Simulation summary

## L12 Ni3Pt (#221), under an applied pressure of 8 GPa
GGA-PBEsol results
remark: doubtful
avg. Fermi velocity vF: 2.294 10⁵ m/s

## β-MnO2
LDA results
electronic density of states near the Fermi level (within about 0.2 eV): 0.369 states/eV per atom
maximum atom-resolved spin moment: 2.126 μB
measured: ordered moment = 2.34 μB (rutile, for Mn, neutron scattering)

## rocksalt CSi
GGA-PBEsol results
ΔHf: 0.4 eV atom⁻¹
measured: CSi (phase not stated): formation enthalpy = -15 kcal/mol (298 K)

## MgCu2-type V2Zr, biaxially strained by -2.4% in the (001) plane
r2SCAN+rVV10 results
average volume per atom: 16 Å³/atom
measured: unstrained V2Zr (Fd-3m): volume = 17.01 Å³/atom (diffraction)

## Cl3I3K2Se (#160), under an applied pressure of 2 GPa
GGA-PBEsol results
average volume per atom: 30 Å³/atom

## FeCr2O4 (Fd-3m), -1% uniaxial strain along [110]
PET-OMat-S (machine-learned potential) results
energy difference ΔE with respect to the unstrained lattice: 0.722 meV atom⁻¹
uniaxial stress (tension positive): -2.024 GPa

## wurtzite ZnSe (P63mc)
PBE+U results
average volume per atom: 24 Å³/atom
measured: volume = 22.39 Å³/atom (diffraction)

## F2Sn (#225)
HSE06@PBE results
calculated energy gap: 4.5 eV

## GaInP2 (#156), uniaxial strain ∥ [0001]: +2%
r²SCAN results
energy difference ΔE with respect to the unstrained lattice: 4.354 meV atom⁻¹
uniaxial stress (tension positive): 3.030 GPa

## O10Ta3V (#6), ε_biax = +3.6% in the (001) plane, all other strains zero
AM05 results
calculated energy gap: 1.4 eV

## zincblende CdSe (#216)
PET-OMAD-S (machine-learned potential) results
remark: without LO-TO splitting
maximum zone-center phonon frequency (no LO-TO splitting): 167 cm^-1
measured: zone-centre TO phonon = 169 cm⁻¹ (zincblende, 300 K)

## CGe2Si2Sn (#156), under an applied pressure of 2 GPa
rev-vdW-DF2 results
electronic density of states near the Fermi level (within about 0.2 eV): 0.275 states/eV per atom

## NaSrTa2O6 (Cmmm)
r²SCAN results
volumetric mass density: 7.456 g/cm³
mean nearest-neighbour distance: 2.134 Å
unit cell dimension a: 7.935 Å
lattice parameter b: 7.952 Å
unit cell dimension c: 4.013 Å
mean distance between the tantalum site and the 6 closest atoms: 2.002 Å

## AsGa5N2P2 (#119)
MACE-MPA-0 (machine-learned potential) results
remark: without LO-TO splitting
maximum zone-center phonon frequency (no LO-TO splitting): 379 cm^-1

## tetragonal perovskite HfO3Sr
GGA-PBE results
lowest zone-centre optic mode frequency (negative when imaginary): -76.67 cm^-1
⟨ε∞⟩: 4.369
zero-frequency electronic refractive index (directional average): 2.090
optical birefringence (extraordinary minus ordinary): 0.029

## Hf2MoSi8W (#21)
MACE-MPA-0 (machine-learned potential) results
Hill shear modulus: 108.3 GPa
polycrystalline Young's modulus (Hill): 272.1 GPa
VRH Poisson's ratio: 0.256
polycrystalline longitudinal sound velocity: 6.412 km/s
shear sound speed (polycrystalline): 3.671 km/s
Debye temperature from elastic wave velocities: 494.2 K

## Ge2N2O (#44), uniaxial strain ∥ [010]: -1.5%
GLLB-SC results
electron effective mass m*: 0.35 m0

## MgPd6Au (P4/mmm), +3% biaxial strain in the (110) plane
PET-OMAD-S (machine-learned potential) results
average volume per atom: 16 Å³/atom

## AsGaInSb (#160)
GGA-PBE results
ΔHf: -0.1 eV atom⁻¹

## CaCdSbI (Pmm2), at 1 GPa
r²SCAN results
remark: without LO-TO splitting
maximum zone-center phonon frequency (no LO-TO splitting): 218 cm^-1

## N2TiZr (#123), under an applied pressure of 2 GPa
GGA-PBE results
remark: without LO-TO splitting
maximum zone-center phonon frequency (no LO-TO splitting): 562 cm^-1

## CuFe (P-6m2), -1% biaxial strain in the (10-10) plane
r²SCAN results
electronic density of states near the Fermi level (within about 0.2 eV): 0.560 states/eV per atom
avg. Fermi velocity vF: 4.620 10⁵ m/s
spin polarisation of the electronic states near the Fermi level: -49.36 %
maximum atom-resolved spin moment: 2.827 μB
energy difference ΔE with respect to the unstrained lattice: 2.169 meV atom⁻¹
mean in-plane stress σ∥ (positive = tensile): -2.700 GPa
measured: unstrained Fe0.5Cu0.5 (alloy, Fm-3m): ordered moment = 2.35 μB (for Fe, low-temperature saturation magnetization)

## Co3Fe2Pt (#65), uniaxial strain ∥ [001]: -3%
MACE-MPA-0 (machine-learned potential) results
energy difference ΔE with respect to the unstrained lattice: 3.491 meV atom⁻¹
uniaxial stress (tension positive): -3.208 GPa

## HfSe4Zr (#115)
WC results
remark: doubtful: the gap is so narrow that the bands may be inverted
harmonic mean of the directional hole effective masses: 0.261 m0

## AsBiSTe2 (#160)
MACE-MPA-0+D3(BJ) (machine-learned potential) results
Hill shear modulus: 12.58 GPa
polycrystalline Young's modulus (Hill): 30.34 GPa
C11: 63.04 GPa
C12: 17.14 GPa
C13: 8.64 GPa
C33: 11.71 GPa

## hexagonal Cl3CsMg, uniaxial strain ∥ [0001]: +0.75%
GGA-PBEsol results
calculated minimum direct energy gap: 4.929 eV
measured: unstrained Cl3CsMg (P63/mmc): band gap = 8.5 eV

## Na2TaNbO6 (Pmm2), at 6 GPa
r²SCAN results
average volume per atom: 12 Å³/atom

## rutile-type O2Zr (#136), biaxially strained by +1% in the (001) plane
rigid-ion Morse (force field) results
average volume per atom: 13 Å³/atom
measured: unstrained O2Zr (P21/c): volume = 11.88 Å³/atom (diffraction)

## InGaAlN3 (Cc), +1.6% uniaxial strain along [010], other dimensions held
PET-OMAD-S (machine-learned potential) results
energy difference ΔE with respect to the unstrained lattice: 2.807 meV atom⁻¹
uniaxial stress (tension positive): 4.539 GPa

## α-Cd3O6Te
GGA-PBEsol results
remark: doubtful
harmonic mean of the directional hole effective masses: 1.643 m0

## C2Si9Sn (#143), biaxially strained by +2% in the (0001) plane
GLLB-SC results
harmonic mean of the directional hole effective masses: 0.370 m0

## Co3Ge2SiW3 (#174)
MACE-MPA-0 (machine-learned potential) results
ΔHf: -0.1 eV atom⁻¹